Simulation summary

WC gives Pb₃NBi in P6₃/mmc a density of electronic states g(E) within roughly 0.4 eV on either side of the Fermi level of 0.333 states/eV per atom.
SOGGA gives Ga₂ZnMgTi₂ in P6̄m2 (superlattice, 1/1 stacking) a density of electronic states g(E) within roughly 0.4 eV on either side of the Fermi level of 0.556 states/eV per atom.
Experimentally, Cu (Fm-3m) has a volume of 11.81 Å³/atom (diffraction). SOGGA predicts that hcp copper has a V/N of 11.2 Å3/atom.
r2SCAN+D3(BJ) gives KCsCAs₂ in C2/m (superlattice, 4/4 stacking) a V/N of 35.4 Å3/atom.
HSE06 hybrid DFT gives Zr8NiPtAlGa in P422 (1 + 1 superlattice) a calculated band gap of 0.00 eV.
HSE06 hybrid DFT gives Mg2C in Fm-3m a median optical transition energy of 5.466 eV.
Experiment gives SnO2 (P42/mnm) a band gap of 3.5 eV (approximate). LAK predicts that rutile SnO2 in P42/mnm has a calculated band gap of 2.20 eV.
WC predicts that AuCuLaGe₂ in I4̄m2 has a density of electronic states g(E) within roughly 0.4 eV on either side of the Fermi level of 0.274 states/eV per atom.
EAM (force field) gives NiPd₂Ta in I4/mmm (remark: doubtful: it relaxed to a cell whose proportions differ from the given one's by over 8%) a B0 of 212 GPa.
PET-OMat-S (machine-learned potential) predicts that AlCoFeMnSc₂ in P2/m (superlattice, 2/2 stacking) has an E_f of -0.33 eV per atom.
DFT (PBEsol) gives Ti₂HfN in Cmc2₁ a density of electronic states g(E) within roughly 0.4 eV on either side of the Fermi level of 0.787 states/eV per atom.
MS-B86bl gives NiZrGe in Pnma (remark: doubtful: it includes the strain energy of another functional's geometry) an E_f of -0.86 eV per atom.
r2SCAN meta-GGA predicts that Cr₅Mo in Cmmm has a cell parameter a of 4.095 angstrom, a b of 12.21 angstrom, a unit cell dimension c of 2.891 angstrom, a density of 8.178 g/cm3, a mean nearest-neighbour distance of 2.442 angstrom and a mean bond length at the Mo site for 8-fold coordination of 2.530 angstrom.
HISS gives ScNiGa in Imma a calculated band gap of 0.00 eV.
r2SCAN+rVV10 gives sodium germanate in Cmc2₁ (remark: doubtful) a hole effective mass mh* harmonically averaged over directions of 3.347 m_0.
r2SCAN meta-GGA gives Eu2Zn4Si3Ge in Amm2 a magnetic moment per atom of 1.39 μB per atom.
mBEEF predicts that BiSr₄SbBr₂ in P2/m (superlattice, 1/1 stacking) has a hole effective mass mh* harmonically averaged over directions of 0.561 m_0.
r2SCAN meta-GGA predicts that Hg5ZnS2Te4 in P3m1 has a calculated band gap of 0.00 eV.
PBEsol+DMFT gives PtNiFeV in P4/mmm (superlattice, 1/1 stacking) a maximum long-time d-shell magnetic moment in the paramagnetic phase of 0.991 Bohr magnetons, a largest unscreened (instantaneous) d-shell local moment of 2.071 Bohr magnetons and a quasiparticle mass enhancement of 1.957.
DFT (PBEsol) gives CuBa₂As in Fm3̄m an E_f of -0.56 eV per atom.
DFT-LDA predicts that Pt₂FeMg in Pmmm has an E_f of -0.42 eV per atom.
PET-OMAD-S (machine-learned potential) gives Pt₄Ta₄SiGe₃ in Pm a V/N of 15.5 Å3/atom.
DFT-LDA gives Bi₂SnNi in P3m1 a calculated band gap of 0.00 eV.
vdW-DF3-opt1 gives WBC in P2/c (superlattice, 2/2 stacking) a density of electronic states g(E) within roughly 0.4 eV on either side of the Fermi level of 0.336 states/eV per atom.
r2SCAN meta-GGA predicts that ScInNb2O8 in P2 (1 + 1 superlattice) has a V/N of 11.9 Å3/atom.
WC gives HfZrNi4Si4 in Cmmm (1 + 1 superlattice) a calculated band gap of 0.00 eV.
AFQMC gives BaRbP in F4̄3m an atomisation energy per atom of 2.814 eV per atom.
Experiment gives AlN (P63mc) a volume of 10.43 Å³/atom (diffraction). DFT (PBEsol) predicts that cubic aluminum nitride in F4̄3m has a V/N of 10.5 Å3/atom.
r2SCAN meta-GGA predicts that Pd₂Cu₂Ni₃Mo in Pmm2 (superlattice, 1/1 stacking) has a mean bond length at the Pd site for 12-fold coordination of 2.629 angstrom.
HSE06 hybrid DFT predicts that Co₂RhIrMo₄ in P4/nmm (superlattice, 2/2 stacking) has a V/N of 13.5 Å3/atom.
AM05 gives Pt2Cu3Ag3 in R-3m (1 + 1 superlattice) a density of electronic states g(E) within roughly 0.4 eV on either side of the Fermi level of 0.404 states/eV per atom.
r2SCAN meta-GGA predicts that Hf2TeSe in Pmc21 has a V/N of 22.1 Å3/atom.